First-principles data

B1 N1 (space group P-6m2), nanosheet, 4 layers by DFT-LDA (remark: doubtful) -> ionization energy 6.26 eV
Mg3 S2 Se1 (space group I-4m2) by DFT (PBEsol) -> unit-cell parameter a 4.067 Å, cell parameter along the c axis 17.18 Å
alpha-cristobalite SiO2(100) (space group P41212), 10.1 Å film by PBE0@PBE -> theoretical electronic band gap 5.14 eV [expt.: bulk SiO2 (P3221): optical gap 9.65 eV (low-loss EELS onset)]
S1 Se3 Sn1 Zr1 (space group Cm) by DFT-LDA -> electronic DOS in a window of about ±0.2 eV centered on the Fermi energy 0.244 states/eV per atom
HfTiO4 (space group Pmmm) by DFT (PBE) (remark: doubtful: it includes the strain energy of another functional's geometry) -> formation energy from the elements -3.16 eV atom⁻¹ [expt.: HfTiO4 (orthorhombic alpha-PbO2 type, disordered, Pbcn): formation enthalpy -2034 kJ/mol, or -3.513 eV/atom (powder, 298 K, oxide-melt solution calorimetry with tabulated oxide enthalpies)]
Ba2N (space group R-3m), (11-20) surface, 3.9 Å film by DFT (PBEsol) -> electronic DOS in a window of about ±0.2 eV centered on the Fermi energy 0.608 states/eV per atom
hexagonal GeSb4Te7, titanium atom occupying an antimony lattice site (site 1 of 2), 25% Ti by rev-vdW-DF2 -> unit-cell parameter a 4.206 Å, cell parameter along the c axis 23.77 Å, mean dopant-site bond length (CN = 6) 2.876 Å, atomic volume change ΔΩ/Ω_0 -4.023 %
Si2 Ta1 Ti1(100) (space group Immm), 3.6 Å film by WC -> vacuum work function 3.71 eV